r2SCAN+U gives Sr2MnSn2O8 [C2/m] (absolute temperature 600 K) a phonon frequency at 50% of cumulative κ_lat (grain size 100 nm) of 71 cm^-1 and a phonon frequency at 90% of cumulative κ_lat (grain size 100 nm) of 181 cm^-1.

DFT (r2SCAN) gives NaCaVO4 [Cmcm] an atomic volume of 13.8 Å³ per atom. In experiments on it, the volume is 13.80 Å³/atom (diffraction).

DFT (r2SCAN) predicts that hexagonal Mn5Si3 [P63/mcm] (at 300 K) has a cubic anharmonic force as a percentage of the harmonic force at classical thermal displacements of 14, a percent of heat-carrying phonon scattering due to four-phonon processes of 9 and a percentage contribution of tunneling to thermal conductivity of 4.

DFT (r2SCAN) predicts that Sm3NiGaS7 [P6_3] (absolute temperature 600 K) has a heat-carrier mean free path (median) of 14 nm, a median vg (heat carriers) of 2.2 km s⁻¹ and a median lifetime of the phonons responsible for heat conduction of 6.6 ps.

HSE06+SOC gives valence-band holes in ordered BaZr0.5Ti0.5S3 [R-3m] a peak thermoelectric power factor per relaxation time at 300 K of 13 ×10¹⁰ W/(m K² s), a peak thermoelectric power factor per relaxation time at 600 K of 31 ×10¹⁰ W/(m K² s) and a peak thermoelectric power factor per relaxation time at 900 K of 46 ×10¹⁰ W/(m K² s).

HSE06+SOC gives HfRh3B [Pm-3m] a ni(300 K) of 4.5e+18 cm^-3, a ni(600 K) of 2.8e+19 cm^-3 and a ni(900 K) of 6.6e+19 cm^-3.

r2SCAN+SOC gives conduction-band electrons in Cu2HgSnTe2S2 [Fmm2] (remark: The undoped crystal's own electrons and holes change the coefficient by 10 μV/K or more up to 10¹⁹ per cm³ at 300 K, up to 10²⁰ at 600 K and up to 10²⁰ at 900 K, and the second set's often at heavier doping and lower temperature too. Those values, of which some even have their sign reversed, hang on the overlap, and on giving electrons and holes the same relaxation time. r2SCAN can close a real gap. HSE06 gives these bands a gap of 0.23 eV) a thermoelectric power at 600 K and a carrier density of 1e+18 cm⁻³ of -5 μV/K, a thermoelectric power at 600 K and a carrier density of 1e+19 cm⁻³ of -11 μV/K and a thermoelectric power at 600 K and a carrier density of 1e+20 cm⁻³ of -61 μV/K.

DFT (PBEsol) predicts that Heusler-type trimanganese silicide has a bulk resistivity at room temperature of 40.0 micro-ohm cm. Experiment gives Mn3Si (Fm-3m) a resistivity of 160 μΩ cm (293 K).